{"formula": "lutetium monosilicide (LuSi)", "sg": "Cmcm", "xc": "r²SCAN", "volume per atom [Å3/atom]": 19.8}
{"formula": "LiPtAuIn4", "sg": "P4/mmm", "xc": "r²SCAN", "volume per atom [Å3/atom]": 20.1}
{"formula": "Zr2Pd2GaBi", "sg": "P-4m2", "xc": "r²SCAN", "volume per atom [Å3/atom]": 21.0}
{"formula": "Ga3Al2SbAs4", "sg": "Cm", "xc": "r²SCAN", "volume per atom [Å3/atom]": 23.9}
{"formula": "BaPd2Cd4", "sg": "P42/mnm", "xc": "r²SCAN", "volume per atom [Å3/atom]": 22.7}
{"formula": "W2Se3S", "sg": "P-6m2", "xc": "optB86b-vdW", "volume per atom [Å3/atom]": 20.8}
{"formula": "matlockite (lead chlorofluoride)", "xc": "HSE06", "volume per atom [Å3/atom]": 20.7, "measured": "volume 20.40 Å³/atom (diffraction)"}
{"formula": "Si7AsH7", "sg": "P1", "xc": "r2SCAN+rVV10", "volume per atom [Å3/atom]": 15.3}
{"formula": "LiPt2Zn", "sg": "P4/mmm", "xc": "r²SCAN", "volume per atom [Å3/atom]": 13.3}
{"formula": "MgCd2TeO6", "sg": "R3", "xc": "r²SCAN", "volume per atom [Å3/atom]": 11.6}
{"formula": "LaAlSi", "sg": "P63/mmc", "xc": "r²SCAN", "volume per atom [Å3/atom]": 23.1}
{"formula": "LiZn2Al", "sg": "P-6m2", "xc": "r²SCAN", "volume per atom [Å3/atom]": 15.0}